Calculated properties

## Sn4SOSeTe in Pm
rVV10 results
crystallographic density D$_x$: 5.383 g/cm³
average nearest-neighbor distance ⟨d$_{NN}$⟩: 2.573 angstrom
lattice parameter along the a axis: 4.915 angstrom
b: 4.033 angstrom
cell length c: 11.39 angstrom
lattice parameter β (conventional cell): 94.95 degrees

## hexagonal GaNbC$_2$ in P6$_3$mc, No. 186
RPBE results
calculated lowest direct bandgap: 0.753 eV

## cubic Cs$_2$PdF$_6$ in Fm$\bar{3}$m, No. 225, +1% uniaxial strain along [111]
HSE06@PBE results
calculated lowest direct bandgap: 4.590 eV

## HfNb2TiO8 in Pmm2
SevenNet-l3i5 (machine-learned potential) results
remark: without LO-TO splitting
highest phonon wavenumber at q = 0 (without LO–TO splitting): 656 1/cm

## chalcopyrite ZnGeP$_2$, +1% uniaxial strain along [001]
optB88-vdW results
conduction-band effective mass: 0.08 m_0

## tetragonal SnTi$_3$S$_8$ in P$\bar{4}$, No. 81
PBEsol results
conduction-band effective mass: 1.68 m_0

## hexagonal MgS in P6$_3$mc, No. 186, -1.5% biaxial strain in the (0001) plane
PBEsol results
mean atomic volume: 22.2 Å³ per atom
experimental value: unstrained MgS (Fm-3m): volume 17.61 Å³/atom (diffraction)

## tetragonal LaNi$_2$Ge$_2$ in I4/mmm, No. 139
MACE-MPA-0 (machine-learned potential) results
mean atomic volume: 17.5 Å³ per atom

## monoclinic ZnSn$_2$GeO$_4$ in Cm, No. 8, -2.4% biaxial strain in the (100) plane
HSE06@PBE results
calculated lowest direct bandgap: 2.693 eV

## WTe$_2$, two-dimensional (2D) nanosheet
HSE06@PBE results
calculated band gap: 1.49 eV

## monoclinic Pb$_3$Sn$_3$S$_5$Se in Cm, No. 8, -4.5% biaxial strain in the (001) plane, other dimensions held
LDA results
average in-plane stress (tensile positive): -8.823 GPa

## ZrTiC2 in P2/m
PBEsol results
mean C-site bond distance (CN = 12): 2.642 angstrom

## rhombohedral ZnSiO$_3$ in R32, No. 155, +2% biaxial strain in the (0001) plane
rigid-ion Morse (force field) results
E(ε) − E(0): 10.14 meV per atom
average in-plane stress (tensile positive): 8.723 GPa

## tetragonal Y$_2$Pd$_2$Pb in P4/mbm, No. 127
r²SCAN results
remark: doubtful: it includes the strain energy of another functional's geometry
E$_{form}$: -0.91 eV/atom

## orthorhombic MnFePtNi in Pmmm, No. 47
PBEsol results
net magnetization: 1.79 μB/atom

## tetragonal RuNi in P4/mmm, No. 123
PET-OMAD-S (machine-learned potential) results
mean atomic volume: 11.9 Å³ per atom

## trigonal TaSi$_2$CGe$_2$ in P3m1, No. 156
PET-OMat-S (machine-learned potential) results
compression modulus: 102 GPa

## rhombohedral Ge$_7$Si$_5$ in R3, No. 146
PBEsol results
remark: doubtful: the gap is so narrow that the bands may be inverted
conduction-band effective mass: 0.26 m_0

## YSc2In2N5 in Imm2, -1% biaxial strain in the (001) plane
HSE06 results
calculated lowest direct bandgap: 1.997 eV

## cubic CoAl$_2$O$_4$ in Fd$\bar{3}$m, No. 227
r²SCAN results
remark: without LO-TO splitting
highest phonon wavenumber at q = 0 (without LO–TO splitting): 783 1/cm
experimental value: highest zone-centre phonon 751 cm⁻¹ (powder, Raman)

## Ta3Ru2 in P4/mmm, -1% biaxial strain in the (100) plane
PET-MAD-S 1.6 (machine-learned potential) results
E(ε) − E(0): 1.665 meV per atom
average in-plane stress (tensile positive): -1.719 GPa

## IrCuAl3 in P3m1, -1.2% biaxial strain in the (10-10) plane
PBE results
cell length c: 5.017 angstrom
crystallographic density D$_x$: 7.253 g/cm³
average nearest-neighbor distance ⟨d$_{NN}$⟩: 2.474 angstrom
shortest Cu–neighbor distance in the first coordination shell: 2.465 angstrom
maximum distance from Cu to its first-shell neighbors: 2.877 angstrom
strain along the (10$\bar{1}$0) plane normal: 0.853 %

## PbSiBiSb in R3m
LDA results
compression modulus: 45 GPa

## monoclinic In$_2$AlPSb$_2$ in Cm, No. 8
PBEsol results
lattice parameter along the a axis: 14.40 angstrom
b: 4.374 angstrom
cell length c: 6.174 angstrom
crystallographic density D$_x$: 5.002 g/cm³
average nearest-neighbor distance ⟨d$_{NN}$⟩: 2.535 angstrom
lattice parameter β (conventional cell): 115.0 degrees